Calculated properties

At the r2SCAN+D3(BJ)-ATM level, an Au-on-Ta substitution in LiNbO3-type lithium metatantalate (1 in 14) shows a calculated width of the largest electronic gap close to EF of 2.224 eV and a calculated HOMO-LUMO energy gap ΔEHL of 2.224 eV. When undoped LiTaO3 (R3c) is measured, the band gap is 4.7 eV. According to r2SCAN+rVV10, CaGe2O5 (No. 55) has a calculated width of the largest electronic gap close to EF of 3.747 eV and a calculated HOMO-LUMO energy gap ΔEHL of 3.747 eV. According to hybrid DFT (HSE06), RhCsSe2 (No. 160) has a calculated width of the largest electronic gap close to EF of 1.856 eV and a calculated HOMO-LUMO energy gap ΔEHL of 1.856 eV. At the HISS level, I substituting for Se (3-fold site) in Sr2GeSe4 (Ama2) (1 in 16) shows a calculated width of the largest electronic gap close to EF of 1.402 eV, a calculated HOMO-LUMO energy gap ΔEHL of 1.159 eV, a net μ_spin per cell of 1 μB and a max. atomic spin moment ms of 0.240 μB. As measured, undoped Sr2GeSe4 (Ama2) has a band gap of 2.0 eV (optical). According to r2SCAN+SOC, a La-on-Cd substitution in ordered Cd0.125Zn0.875O (No. 156) (1 in 4) (remark: doubtful) has a calculated width of the largest electronic gap close to EF of 0.614 eV. At the hybrid DFT (HSE06) level, a Ge-on-As substitution in gallium monoarsenide (GaAs) (No. 136) (1 in 16) shows a calculated width of the largest electronic gap close to EF of 1.140 eV and a calculated HOMO-LUMO energy gap ΔEHL of 0.000 eV. Measurements on undoped GaAs (phase not stated) find a band gap of 1.43 eV (E0 gap). According to r2SCAN+D3(BJ), Hg substituting for Cd (next to 3 S and 1 Te) in Mg3Cd3STe5 (P3m1) (1 in 12) has a calculated width of the largest electronic gap close to EF of 0.774 eV and a calculated HOMO-LUMO energy gap ΔEHL of 0.774 eV. According to DFT (r2SCAN), a P-on-Se substitution (5-fold site) in SnRbSe2S (No. 2) (1 in 12) has a calculated width of the largest electronic gap close to EF of 0.985 eV and a calculated HOMO-LUMO energy gap ΔEHL of 0.985 eV. According to DFT (r2SCAN), a S-on-I substitution (site 1 of 2) in a sheet of zirconium(II) iodide (ZrI2) (1 in 24) has a calculated width of the largest electronic gap close to EF of 0.393 eV and a calculated HOMO-LUMO energy gap ΔEHL of 0.393 eV. According to hybrid DFT (HSE06), Zn substituting for Cd in MgCdHg2Te4 (R3m) (1 in 4) has a calculated width of the largest electronic gap close to EF of 0.736 eV and a calculated HOMO-LUMO energy gap ΔEHL of 0.736 eV. According to PBE0, a neutral S vacancy defect (site 2 of 2) in Sc2KRbS4 (No. 187) (32-atom cell) (remark: doubtful: the moment doesn't fit the electron count, so bands are partly filled on this k-mesh) has a calculated width of the largest electronic gap close to EF of 1.368 eV, a calculated HOMO-LUMO energy gap ΔEHL of 0.000 eV, a net μ_spin per cell of 1.5 μB and a max. atomic spin moment ms of 0.123 μB. At the DD-RSH-CAM level, an Ag-on-Cu substitution in copper aluminium ditelluride (CuAlTe2) (No. 122) (1 in 8) shows a calculated width of the largest electronic gap close to EF of 2.266 eV and a calculated HOMO-LUMO energy gap ΔEHL of 2.266 eV. As measured, undoped CuAlTe2 (I-42d) has a band gap of 2.06 eV. According to HSE03, Zr6Si2O15F (P1) (middle pair) has a calculated width of the largest electronic gap close to EF of 4.307 eV, a calculated HOMO-LUMO energy gap ΔEHL of 0.632 eV, a net μ_spin per cell of 0.000 μB and a max. atomic spin moment ms of 0.463 μB. At the DD-r2SCANH level, HgCd2S2Te (No. 119) shows a calculated width of the largest electronic gap close to EF of 1.247 eV and a calculated HOMO-LUMO energy gap ΔEHL of 1.247 eV. According to hybrid DFT (HSE06), Au3Lu3Sb4 (No. 220) has a calculated width of the largest electronic gap close to EF of 0.997 eV and a calculated HOMO-LUMO energy gap ΔEHL of 0.997 eV. According to HISS, a neutral Nb vacancy defect in NbCrCa2O6 (No. 14) (40-atom cell) (remark: not the ground state) has a calculated width of the largest electronic gap close to EF of 2.892 eV, a calculated HOMO-LUMO energy gap ΔEHL of 2.892 eV, a net μ_spin per cell of 7 μB and a max. atomic spin moment ms of 1.757 μB. According to GW (G0W0 from PBEsol), a Ge-on-Sn substitution in SnMg2SiP4 (No. 82) (1 in 8) has a calculated width of the largest electronic gap close to EF of 2.112 eV and a calculated HOMO-LUMO energy gap ΔEHL of 2.112 eV. According to DFT (PBEsol), zinc monoxide (ZnO) (No. 156) has a calculated width of the largest electronic gap close to EF of 0.634 eV and a calculated HOMO-LUMO energy gap ΔEHL of 0.634 eV. When ZnO (phase not stated) is measured, the band gap is 3.2 eV (near room temperature). At the hybrid DFT (HSE06) level, Ti substituting for Si in chalcopyrite MgSiP2 (I-42d) (1 in 8) shows a calculated width of the largest electronic gap close to EF of 2.119 eV and a calculated HOMO-LUMO energy gap ΔEHL of 2.119 eV. In the lab, undoped MgSiP2 (chalcopyrite, I-42d) shows a band gap of 2.34 eV (UV-vis-NIR transmittance). At the DFT (r2SCAN) level, HfTi2BaO6 (No. 31) shows a calculated width of the largest electronic gap close to EF of 2.757 eV and a calculated HOMO-LUMO energy gap ΔEHL of 0.398 eV. According to r2SCAN+SOC, BiSrLi (No. 129) has a calculated width of the largest electronic gap close to EF of 0.469 eV and a calculated HOMO-LUMO energy gap ΔEHL of 0.469 eV. According to sX-LDA, a Cd-on-Zn substitution in Zn4B6O13 (No. 217) (1 in 8) has a calculated width of the largest electronic gap close to EF of 5.036 eV and a calculated HOMO-LUMO energy gap ΔEHL of 5.036 eV. Measurements on undoped Zn4B6O13 (I-43m) find a band gap of 5.71 eV (UV cutoff edge in transmission). According to DFT (PBEsol), YLa3O6 (No. 148) has a calculated width of the largest electronic gap close to EF of 3.773 eV and a calculated HOMO-LUMO energy gap ΔEHL of 3.773 eV. At the DFT (PBEsol) level, a Be-on-Ga substitution (site 2 of 2) in Ga4CaO7 (No. 15) (1 in 8) shows a calculated width of the largest electronic gap close to EF of 2.847 eV and a calculated HOMO-LUMO energy gap ΔEHL of 0.000 eV. According to hybrid DFT (HSE06), Mn substituting for Fe in Sr3Fe3Si2SbO14 (P321) (1 in 6) (remark: not the ground state) has a calculated width of the largest electronic gap close to EF of 3.180 eV, a calculated HOMO-LUMO energy gap ΔEHL of 3.180 eV, a net μ_spin per cell of 29 μB and a max. atomic spin moment ms of 4.043 μB. At the DFT (PBEsol) level, Na substituting for Ga in delafossite CuGaO2 (R-3m) (14.3% Na) shows a calculated width of the largest electronic gap close to EF of 1.343 eV and a calculated HOMO-LUMO energy gap ΔEHL of 0.000 eV. As measured, undoped CuGaO2 (R-3m) has a band gap of 2.55 eV (powder, optical absorption). At the r2SCAN+rVV10 level, a Fe-on-Co substitution (site 1 of 2) in Co3C2Se2O10 (No. 12) (1 in 6) shows a calculated width of the largest electronic gap close to EF of 0.954 eV and a calculated HOMO-LUMO energy gap ΔEHL of 0.317 eV. At the DFT (r2SCAN) level, a Na-on-Pb substitution (site 3 of 5) in SnPb5S2Te4 (No. 6) (1 in 10) shows a calculated width of the largest electronic gap close to EF of 0.715 eV and a calculated HOMO-LUMO energy gap ΔEHL of 0.000 eV. According to r2SCAN0, ilmenite-type ZnSiO3 (R-3) has a calculated width of the largest electronic gap close to EF of 7.204 eV and a calculated HOMO-LUMO energy gap ΔEHL of 7.204 eV. At the DD-RSH-CAM+SOC level, Zn3HgCd2S6 (No. 6) shows a calculated width of the largest electronic gap close to EF of 2.450 eV and a calculated HOMO-LUMO energy gap ΔEHL of 2.450 eV. At the CAM-B3LYP level, Be substituting for Si in C40 CrSi2 (P6222) (1 in 18) shows a calculated width of the largest electronic gap close to EF of 2.079 eV, a calculated HOMO-LUMO energy gap ΔEHL of 2.079 eV, a net μ_spin per cell of 2 μB and a max. atomic spin moment ms of 1.134 μB. In experiments on undoped CrSi2 (C40, P6222), the band gap is 0.35 eV (single crystal). According to DFT (r2SCAN), a Te-on-Ge substitution in thortveitite-type scandium digermanate (No. 12) (1 in 6) has a calculated width of the largest electronic gap close to EF of 3.702 eV and a calculated HOMO-LUMO energy gap ΔEHL of 3.702 eV.